Crystal, Symmetry, Case, measured, Functional, Remark, Result
Al1 O6 Sc3, Cm, -, -, PBEsol, -, energy of formation -3.41 eV/atom
Ag2 Cd1 F7 Fe1, Imma, -, -, PBE+U, -, volume 15.5 Å³/atom
CsAu4Se3, P4/mmm, -, -, RPBE, doubtful: it includes the strain energy of another functional's geometry, energy of formation 0.03 eV/atom
As5 In6 N1, P31m, +2.4% biaxial strain parallel to (0001), -, rSCAN, -, computed band gap 0.00 eV
N6 Sc5 V1, P-3m1, -, -, PBE, -, energy of formation -1.76 eV/atom
MgO, Fm-3m, -3% uniaxial strain along [111], "unstrained MgO (Fm-3m): volume 9.33 Å³/atom (298 K, diffraction)", PET-MAD-S 1.6 (machine-learned potential), -, volume 9.1 Å³/atom
beta-Si3N4, P63/m, "+1.5% biaxial strain in the (0001) plane, other dimensions held", "unstrained Si3N4 (beta, P63/m): highest zone-centre phonon 1045 cm⁻¹ (ceramic, 300 K, micro-Raman)", PBE, without LO-TO splitting, top optical phonon 992 cm-1
AlB2-type NbB2, P6/mmm, +1% uniaxial strain along [1-100], "unstrained NbB2 (AlB2 type, P6/mmm): band gap 0 eV (a metal, no gap)", WC, -, computed band gap 0.00 eV
Cd6 S3 Se2 Te1, Cm, [010] axis strained uniaxially by +1.6%, -, PBEsol, -, lattice constant a 21.98 Å; lattice constant b 4.334 Å; lattice constant c 6.923 Å; density 5.319 g/cm³; mean distance to the nearest neighbour 2.578 Å; shortest distance from Te to its first shell of neighbours 2.759 Å
Pb3 Si5, Cm, -, -, PBEsol, -, mean distance from the Pb site to its 4 nearest neighbours 2.995 Å
Hf1 Nb1 Si4 Ti2, Pmmm, "+2.4% (001) biaxial strain, out-of-plane dimension fixed", -, r2SCAN, -, mean distance to the nearest neighbour 2.650 Å; shortest distance from Nb to its first shell of neighbours 2.635 Å; longest distance from Nb to its first shell of neighbours 2.968 Å
Al3 Ir1, R-3m, -, -, LDA, doubtful, mean Fermi velocity 6.353 10⁵ m/s
Bi2 Ge1 Se1 Te3, -, 2D sheet, -, r2SCAN+rVV10, doubtful, electron affinity 3.88 eV
Sn2Si3Ge5, R3m, "+1.5% uniaxial strain along [0001], other dimensions held", -, PBEsol, -, computed band gap 0.00 eV
As1 Bi1 Ga2, P-4m2, "-2.25% (110) biaxial strain, out-of-plane dimension fixed", -, PBE, -, lowest optical phonon at the zone centre (negative if imaginary) 39.72 cm⁻¹
Ag1 Ga1 Mg1 Pt1, F-43m, at p = 4 GPa, -, TPSS, -, density of states within about 0.2 eV of the Fermi level 0.307 states/eV per atom; mean Fermi velocity 10.58 10⁵ m/s
Co3 Ni2 Si10, Immm, -, -, PET-OMat-S (machine-learned potential), without LO-TO splitting, top optical phonon 384 cm-1
GeSi3O8, P3m1, -, -, LDA, -, lattice constant a 5.314 Å; lattice constant c 8.698 Å; density 2.224 g/cm³; mean distance to the nearest neighbour 1.610 Å
Mg1 Ti1, R-3m, -, -, LDA, -, energy of formation 0.20 eV/atom
Sb2STe2, R3m, -, -, PBE+D3(BJ), doubtful, mean electron mass 0.16 m_e
Bi1 Pb1, C2/m, "under uniaxial strain of +1% in the [100] direction, other dimensions fixed", -, PBEsol, -, density of states within about 0.2 eV of the Fermi level 0.542 states/eV per atom
ordered Hf0.75Zr0.25O2, Amm2, +1.8% shear deformation between [010] and [100], -, PBE, -, energy relative to the unstrained cell 1.936 meV/atom; shear stress 2.997 GPa
orthorhombic GeS, -, -, volume 20.48 Å³/atom (diffraction), rev-vdW-DF2, -, volume 20.8 Å³/atom
ordered In0.5Ga0.5Sb, P3m1, -, -, PBEsol, -, lattice constant a 4.452 Å; lattice constant c 7.359 Å; density 5.628 g/cm³; mean distance to the nearest neighbour 2.698 Å